Computed values

## ilmenite-type nickel titanate
PBE+U results
electronic part of the relative permittivity (ε_el): 5.74

## AuBe5-type ZrNi5
r²SCAN results
unit cell dimension a: 6.647 angstrom
experiment: a = 6.71 Å (powder X-ray diffraction)

## CuSO4·5H2O [P-1]
SCAN results
total magnetic moment per atom: 0.05 Bohr magnetons per atom

## Rb2ZrF6 [P-3m1]
r²SCAN results
highest vibrational frequency at Γ including longitudinal-transverse optical splitting: 582 cm^-1

## RbBiGeS4 [P21/c]
PBE results
atomic volume: 29.2 A^3/atom
experiment: volume 27.41 Å³/atom (153 K, diffraction)

## Heusler Co2MnGe
OFR2 results
atomic volume: 11.3 A^3/atom

## barium titanium germanate [Cmm2]
r2SCAN+rVV10 results
atomic volume: 15.6 A^3/atom
experiment: volume 15.61 Å³/atom (diffraction)

## dinickel boride [I4/mcm]
HSEsol results
unit cell dimension a: 4.860 angstrom
unit-cell parameter c: 4.214 angstrom
experiment: a = 4.99, c = 4.244 Å (CuAl2 type)

## LiCAF [P-31c]
r2SCAN+D4 results
G_iso: 39.7 GPa
E (polycrystalline average): 101 GPa
isotropic Poisson ratio ν: 0.278
elastic stiffness coefficient c11: 127 GPa
elastic stiffness coefficient c12: 47.0 GPa
elastic stiffness coefficient c13: 56.2 GPa
experiment: Young's modulus 110 GPa (single crystal)

## beta-strontium cyanamide
B3LYP results
theoretical electronic band gap: 4.62 eV

## bismuth tellurochloride [P63mc], geometry: r2SCAN-rVV10
G₀W₀@HSE06 results
theoretical electronic band gap: 2.18 eV
experiment: band gap 0.7 eV (polar hexagonal layered, optical spectroscopy)

## Heusler Ni2TiIn
r2SCAN+D3 results
ΔH_f: -0.39 eV atom⁻¹
experiment: formation enthalpy -114 kJ/mol (298 K, direct reaction calorimetry)

## NZP-type RbTi2(PO4)3
PBE+D3 results
atomic volume: 13.3 A^3/atom
experiment: volume 12.97 Å³/atom (295 K, diffraction)

## magnesium plumbide [Fm-3m]
r2SCAN0 results
theoretical electronic band gap: 1.05 eV

## WB4 [P63/mmc]
r2SCAN, corrected for spin-orbit coupling results
ΔH_f: -0.23 eV atom⁻¹

## β-gallium oxide, based on the r2SCAN crystal structure
r2SCAN with independent particles and r2SCAN's gap, at 589 nm results
optical refractive index: 1.98
n_max − n_min: 0.0172
experiment: refractive index 1.92 (at 589 nm)

## rock salt rubidium bromide, r2SCAN-D4 optimized structure
r²SCAN results
electronic part of the relative permittivity (ε_el): 2.42
experiment: electronic permittivity 2.33 (rock-salt, square of optical refractive index)

## livingstonite HgSb4S8
rVV10 results
unit cell dimension a: 21.777 angstrom
b: 4.006 angstrom
unit-cell parameter c: 30.891 angstrom
unit-cell angle β: 104.96 deg

## CeRh3 [Pm-3m]
LDA results
total magnetic moment per atom: 0.00 Bohr magnetons per atom

## lacunar spinel GaV4Se8 [F-43m]
revPBE results
atomic volume: 21.2 A^3/atom
experiment: volume 20.02 Å³/atom (diffraction)

## YbAgGe [P-62m]
vdW-DF2 results
Yb spin moment: 0.00 μB
experiment: ordered moment 1.62 μB (for Yb, neutron diffraction)

## monoclinic GeP [C2/m]
revPBE results
remark: it relaxed far from the starting structure
unit cell dimension a: 21.884 angstrom
b: 3.677 angstrom
unit-cell parameter c: 12.137 angstrom
unit-cell angle β: 124.43 deg
experiment: a = 15.195, b = 3.634, c = 9.194 Å (single crystal, single-crystal X-ray diffraction, on the paper's own axes)

## B2 cesium bromide
BLYP results
bulk elastic modulus: 10 GPa
experiment: bulk modulus 16 GPa (cubic, 293 K, polycrystalline average calculated from single-crystal elastic data)

## Li2Pd3B [P4332]
r2SCAN+D4 results
longitudinal acoustic velocity (v_L): 4.85 km s⁻¹
shear wave velocity: 2.10 km s⁻¹
Debye characteristic temperature: 298 K
experiment: Debye temperature 221 K (polycrystal, calorimetric, normal state in 7 T, relaxation calorimetry)

## Ruddlesden-Popper strontium orthotitanate
PET-OMat, harmonic, on a structure that the potential relaxed and DFT didn't results
remark: without LO-TO splitting
highest optical phonon frequency at Γ: 536 cm^-1
experiment: highest zone-centre phonon 578 cm⁻¹ (powder, Raman)

## silicon tetraiodide [Pa-3]
optB88-vdW results
atomic volume: 41.7 A^3/atom
experiment: volume 42.98 Å³/atom (diffraction)

## orthorhombic yttrium orthoferrite [Pnma]
r2SCAN+U results
atomic volume: 11.3 A^3/atom
experiment: volume 11.19 Å³/atom (diffraction)

## EuF2 [Fm-3m]
r2SCAN+rVV10 results
unit cell dimension a: 5.775 angstrom
experiment: a = 5.84 Å (fluorite, nearest to 1:2 stoichiometry obtained, may contain some trifluoride)

## PdSn2 [I41/acd]
AM05 results
atomic volume: 21.4 A^3/atom
experiment: volume 21.37 Å³/atom (diffraction)

## PbAlO(BO3) [Pnma]
r2SCANh results
elastic stiffness coefficient c33: 153 GPa
elastic stiffness coefficient c44: 94.7 GPa
elastic stiffness coefficient c66: 63.9 GPa

## orthorhombic zinc germanium nitride, based on the r2SCAN crystal structure
G₀W₀@r2SCAN, plus r2SCAN's shift by spin-orbit coupling results
theoretical direct band gap: 3.45 eV
experiment: band gap 3.2 eV

## Heusler Co2TiAl [Fm-3m]
HSE06+D3 results
remark: in its own antiferromagnetic order
total magnetic moment per atom: 0.00 Bohr magnetons per atom
experiment: saturation moment per atom 0.175 μB (L2_1)